{"formula": "Na₂Ba₃HgPo₂Te₂", "sg": "No. 129", "xc": "HSE06", "calculated least direct gap [eV]": 1.77}
{"formula": "Zr₂TeO₆", "sg": "No. 14", "xc": "HSEsol", "calculated least direct gap [eV]": 4.55, "density [g/cm³]": 6.09, "energy above competing phases [meV/atom]": 35}
{"formula": "SnAs", "sg": "Pbam", "xc": "HSE06", "calculated least direct gap [eV]": 1.43}
{"formula": "Na2MoO4", "sg": "Fd-3m", "xc": "r²SCAN", "calculated least direct gap [eV]": 4.87, "experiment": "optical gap 4.57 eV (absorption edge from [F(R)hv]^2 plot, UV-Vis diffuse reflectance)"}
{"formula": "K2MoO4", "sg": "Fd-3m", "xc": "r2SCAN+U+rVV10", "calculated least direct gap [eV]": 5.09}
{"formula": "Cu₂WO₄", "sg": "No. 36", "xc": "HSE06", "calculated least direct gap [eV]": 0.81, "experiment": "Cu2WO4 (P1): band gap 1.97 eV (powder, diffuse reflectance)"}
{"formula": "GaOF", "sg": "I-42d", "case": "no spin", "xc": "r2SCAN+rVV10", "calculated least direct gap [eV]": 3.87}
{"formula": "ordered In₀.₅Ga₁.₅O₃", "sg": "No. 2", "xc": "r2SCANh", "calculated least direct gap [eV]": 3.57, "calculated band gap with spin-orbit coupling [eV]": 3.56, "density [g/cm³]": 6.17, "energy above competing phases [meV/atom]": 20, "experiment": "In0.5Ga1.5O3 (alloy): band gap 4.55 eV (film); In0.5Ga1.5O3 (alloy, monoclinic beta-Ga2O3 type (dominant), C2/m): band gap 4.55 eV (film)"}
{"formula": "ordered MgSn₀.₅Si₀.₅P₂", "sg": "No. 82", "xc": "HSE06", "calculated least direct gap [eV]": 2.34, "calculated band gap with spin-orbit coupling [eV]": 2.33}
{"formula": "Nb3Co3CuInSn2", "sg": "Imm2", "xc": "HSE06", "calculated least direct gap [eV]": 0.89, "calculated band gap with spin-orbit coupling [eV]": 0.77}
{"formula": "Cu₂CdSiS₄", "sg": "No. 11", "xc": "HSE06", "calculated least direct gap [eV]": 2.20, "experiment": "Cu2CdSiS4 (orthorhombic, Pmn21): band gap 2.45 eV"}
{"formula": "VSbS₃", "sg": "No. 148", "xc": "HSE06", "calculated least direct gap [eV]": 1.25}
{"formula": "Na2MgRuH6", "sg": "Fm-3m", "xc": "HSE06", "calculated least direct gap [eV]": 2.71, "calculated band gap with spin-orbit coupling [eV]": 2.64}
{"formula": "CdHSF", "sg": "No. 31", "xc": "r2SCAN+rVV10", "calculated least direct gap [eV]": 2.10}
{"formula": "CaPo", "sg": "P63/mmc", "xc": "HSE06", "calculated least direct gap [eV]": 2.13, "calculated band gap with spin-orbit coupling [eV]": 1.67, "density [g/cm³]": 4.81, "energy above competing phases [meV/atom]": 124, "experiment": "CaPo (halite type, Fm-3m): density 6.04 g/cm³"}
{"formula": "Y₂CBr₂", "sg": "No. 164", "xc": "HSE06", "calculated least direct gap [eV]": 1.66, "calculated band gap with spin-orbit coupling [eV]": 1.52}